[PBE] Sc3CrO6 [R-3]: average volume per atom = 12 Å3/atom
[optB88-vdW] Heusler Pd₂HfIn: average volume per atom = 18 Å3/atom
[r2SCAN-L] rhombohedral CsGeCl₃: average volume per atom = 32 Å3/atom
[HSE06] Sr2CuO2Br2 [I4/mmm]: average volume per atom = 21 Å3/atom; vs experimental value: volume = 19.50 Å³/atom (diffraction)
[revTPSS] double perovskite Cs₂NaFeCl₆ [No. 225]: average volume per atom = 28 Å3/atom; vs experimental value: volume = 27.64 Å³/atom (300 K, diffraction)
[r2SCAN+rVV10, at 300 K with vibrations] NaCl-type CaSe: average volume per atom = 26 Å3/atom
[B3LYP] Tl₂Cu₂SnS₄ [No. 72]: average volume per atom = 25 Å3/atom; vs experimental value: volume = 22.58 Å³/atom (175 K, diffraction)
[PBEsol] K₃SmAs₂S₈ [No. 15]: average volume per atom = 27 Å3/atom; vs experimental value: volume = 27.49 Å³/atom (220 K, diffraction)
[PBEsol] LiBaB9O15 [R-3c]: average volume per atom = 12 Å3/atom; vs experimental value: volume = 11.37 Å³/atom (293 K, diffraction)
[PBE+D3] LuCo₃ [No. 166]: average volume per atom = 14 Å3/atom
[revPBE] LiEuPSe4 [Ama2]: average volume per atom = 30 Å3/atom
[r2SCANh] spinel NiCr₂O₄ [No. 227]: average volume per atom = 10 Å3/atom; vs experimental value: volume = 10.24 Å³/atom (302 K, diffraction)
[r2SCAN+D3] NaBO₂ [No. 167]: average volume per atom = 11 Å3/atom; vs experimental value: volume = 11.08 Å³/atom (diffraction)
[r2SCAN] KDP-type NH₆AsO₄: average volume per atom = 9 Å3/atom; vs experimental value: volume = 9.53 Å³/atom (diffraction)
[PBE0] rock-salt CrN: average volume per atom = 9 Å3/atom; vs experimental value: volume = 8.92 Å³/atom (diffraction)
[vdW-DF2] PrPt2 [Fd-3m]: average volume per atom = 22 Å3/atom; vs experimental value: volume = 19.09 Å³/atom (diffraction)
[rev-vdW-DF2] Rb₂CuCl₄ [No. 64]: average volume per atom = 28 Å3/atom; vs experimental value: volume = 28.70 Å³/atom (diffraction)
[BEEF-vdW] LaOs2 [P63/mmc]: average volume per atom = 20 Å3/atom; vs experimental value: LaOs2 (Fd-3m): volume = 19.29 Å³/atom (diffraction)
[r2SCAN] Bi₂O₂Se [No. 139]: average volume per atom = 19 Å3/atom; vs experimental value: volume = 18.49 Å³/atom (diffraction)
[AM05] hcp Os: average volume per atom = 14 Å3/atom; vs experimental value: volume = 13.99 Å³/atom (diffraction)
[r2SCAN+D3] cubic SrTiO₃: average volume per atom = 12 Å3/atom; vs experimental value: volume = 11.91 Å³/atom (diffraction)
[r2SCAN] farringtonite Mg₃(PO₄)₂ [No. 14]: average volume per atom = 12 Å3/atom; vs experimental value: volume = 12.18 Å³/atom (diffraction)
[rVV10] cerussite (PbCO₃) [No. 62]: average volume per atom = 14 Å3/atom; vs experimental value: volume = 13.54 Å³/atom (diffraction)
[r2SCAN] LiNO₃ [No. 167]: average volume per atom = 9 Å3/atom
[AM05] Na₂B₈O₁₃ [No. 14]: average volume per atom = 11 Å3/atom; vs experimental value: volume = 10.70 Å³/atom (diffraction)
[r2SCAN+rVV10] NaSmP2S6 [P21/c]: average volume per atom = 22 Å3/atom; vs experimental value: volume = 21.80 Å³/atom (diffraction)
[RPBE] PbBiO2Cl [Cmcm]: average volume per atom = 22 Å3/atom; vs experimental value: volume = 19.49 Å³/atom (diffraction)
[MS2] CuHg(SeO3)2 [P21/c]: average volume per atom = 15 Å3/atom; vs experimental value: volume = 14.51 Å³/atom (293 K, diffraction)
[HSE06+D3] antifluorite Rb₂S: average volume per atom = 36 Å3/atom; vs experimental value: volume = 37.31 Å³/atom (diffraction)
[r2SCANh] NdPO4 [P21/c]: average volume per atom = 12 Å3/atom; vs experimental value: volume = 12.14 Å³/atom (diffraction)
[vdW-DF-cx] dolerophanite (Cu₂O(SO₄)): average volume per atom = 12 Å3/atom; vs experimental value: volume = 11.94 Å³/atom (diffraction)
[revPBE] Ag₅SbS₄ [No. 36] (remark: it relaxed far from the starting structure): average volume per atom = 25 Å3/atom; vs experimental value: volume = 20.87 Å³/atom (diffraction)